DFT results

1. CCaFKO3 in P-6m2, (11-20) surface, thickness t = 12.7 Å: DFT (PBEsol) electron affinity 1.69 eV
2. AsFe2I in P4mm: rev-vdW-DF2 lattice constant a 3.589 Å, lattice constant c 6.132 Å, density 6.593 g/cm³, mean distance to the nearest neighbour 2.477 Å, mean spacing of the layers 6.132 Å
3. SiC in P-6m2, sheet, 2 layers: rev-vdW-DF2 (remark: doubtful) ionization potential 5.36 eV [measured: SiC (phase not stated): ionisation energy = 6.5 eV (approximate value)]
4. ordered Sn0.25Ge0.375Si0.375 in Pm, neutral Ge_Sn center (site 1 of 2), 32-atom supercell, referenced to the pure elements: SevenNet-0 (machine-learned potential) formation energy -0.31 eV
5. As3Cd4Rb in R-3m: DFT (PBEsol) lattice constant a 4.470 Å, lattice constant c 36.67 Å [measured: a = 4.475, c = 36.946 Å (200 K, diffraction)]
6. Sn2Pb6Se5Te2S in Pm: DFT (PBEsol) calculated band gap 0.15 eV
7. CrO4Ti in Cmmm: PET-OMat-S (machine-learned potential) lowest optical phonon at the zone centre (negative if imaginary) -254.3 cm⁻¹
8. GeSiTi in C2/c, (001) surface, thickness t = 8.6 Å: DFT-LDA (remark: doubtful: it includes the strain energy of another functional's geometry) surface energy 2.05 J/m²
9. PtTe in R-3m: DFT (PBEsol) lattice constant a 3.962 Å, lattice constant c 19.83 Å, density 11.93 g/cm³, mean distance to the nearest neighbour 2.597 Å, shortest distance between two atoms 2.597 Å [measured: a = 3.963, c = 19.98 Å (diffraction)]
10. HfNbS4 in P2/m, vanadium-on-Nb substitution, 1/4 substitution: PBE+D3(BJ) lattice constant a 5.707 Å, lattice constant b 3.450 Å, lattice constant c 6.006 Å, mean distance from the doped site to its 6 nearest neighbours 2.439 Å, change in volume per atom -0.240 %
11. AlInSTe2, I_Te center (6-fold site) in a sheet, doped with 7.14% iodine: DFT (PBE) density of states within about 0.4 eV of the Fermi level 0.267 states/eV per atom
12. Al4LiNa3O8 in C2: r2SCAN meta-GGA lattice constant a 7.570 Å, lattice constant b 7.357 Å, lattice constant c 6.899 Å